Simulation summary

Cd3PbTe4 (Pm-3m, cubic) by r²SCAN (remark: doubtful) -> cell volume per atom 30 A^3/atom
ordered Cd0.75Hg0.25Se0.5Te0.5 (Amm2, orthorhombic) by PET-OMat-S (machine-learned potential) -> cell volume per atom 33 A^3/atom
Pb7S3Se3Te (R3m), -1% biaxial strain in the (0001) plane by GGA-PBEsol -> cell volume per atom 28 A^3/atom
MgPt2 (Fd-3m) by LDA -> cell volume per atom 17 A^3/atom
TaS2 (Fmm2) by HSE06+D3(BJ) -> cell volume per atom 18 A^3/atom [observed: TaS2 (P63/mmc): volume 19.18 Å³/atom (diffraction)]
bcc Mo by GGA-PBEsol -> cell volume per atom 15 A^3/atom [observed: volume 15.59 Å³/atom (diffraction)]
Mo4AuGeC2 (P-6m2, hexagonal), uniaxial strain ∥ [11-20]: -0.8% by HSE06 -> cell volume per atom 13 A^3/atom
C14H8Se2 (P2_1/c, monoclinic) by r²SCAN+D4 -> cell volume per atom 12 A^3/atom [observed: volume 12.07 Å³/atom (298 K, diffraction)]
LiO2I (Cmcm, orthorhombic) by r²SCAN+D3(BJ) -> cell volume per atom 16 A^3/atom
YCoIr4 (Cmmm), at 10 GPa by GGA-PBEsol -> cell volume per atom 15 A^3/atom
InAl2B2As5 (C2), Cm order with 53% unlike pairs by MACE-MPA-0 (machine-learned potential) -> cell volume per atom 20 A^3/atom
SnIn4Se7 (P-3m1) by BEEF-vdW -> cell volume per atom 28 A^3/atom
Ti3Cu (Pm-3m, cubic), -0.5% (110) biaxial strain by GGA-PBEsol -> cell volume per atom 15 A^3/atom [observed: unstrained Ti3Cu (P4/mmm): volume 15.53 Å³/atom (diffraction)]
CuIn3Sb2Se2 (P-4m2, tetragonal) by GGA-PBEsol -> cell volume per atom 29 A^3/atom
K3SeF (Pm-3m) by r²SCAN -> cell volume per atom 26 A^3/atom
Ag5SbS4 (C2/m, monoclinic), uniaxial strain ∥ [100]: -1% by r²SCAN -> cell volume per atom 20 A^3/atom [observed: unstrained Ag5SbS4 (Cmc21): volume 21.06 Å³/atom (diffraction)]